Calculated properties

Heusler FeCo2Ge (Fm-3m), (110) surface, 8.1 Å film | GGA-PBE | degree of spin polarisation around EF: -22.18 % | largest local magnetic moment (spin contribution): 2.947 μ_B
GeAsSe (No. 52) | PET-OMat-S+D3(BJ) (machine-learned potential) | V/N: 25.3 A^3/atom [experiment: volume 24.94 Å³/atom (diffraction)]
B2NP(11-20) slab (No. 160), t_film = 7.3 Å | LAK (remark: doubtful: it includes the strain energy of another functional's geometry) | surface formation energy: 0.52 J/m²
Zn2MnMgCl8, isolated sheet | GGA-PBEsol | E_vac − E_VBM: 6.40 eV
Ga2InSb3(100) slab (No. 44), t_film = 8.8 Å | HSE | EA: 3.66 eV
NiPdGeSi (No. 31) | GGA-PBEsol | formation energy: -0.48 eV/atom
Zn2PI, isolated sheet | GGA-PBE (remark: doubtful) | E_vac − E_VBM: 3.83 eV
rock-salt PbTe (Fm-3m), (110) surface, 13.6 Å film | GGA-PBE (remark: doubtful: it includes the strain energy of another functional's geometry) | surface formation energy: 0.23 J/m²